Computed values

Task: estimate the r2SCAN meta-GGA result for Sc2TaBC in C2.
Answer: density 6.316 g/cm³, mean distance to the nearest neighbour 2.218 Å, lattice constant a 5.677 Å, lattice constant b 10.05 Å, lattice constant c 5.706 Å and β of the conventional cell 108.4 °

Task: estimate the r2SCAN meta-GGA result for B-O5V2.
Answer: density 4.236 g/cm³, mean distance to the nearest neighbour 1.701 Å, lattice constant a 11.88 Å, lattice constant b 4.649 Å, lattice constant c 5.318 Å and β of the conventional cell 103.8 °
In experiments on it, a = 11.964, b = 4.699, c = 5.325 Å (powder, on the paper's own axes). In experiments on O5V2 (rhombic, Pmmn), the density is 3.357 g/cm³ (291 K).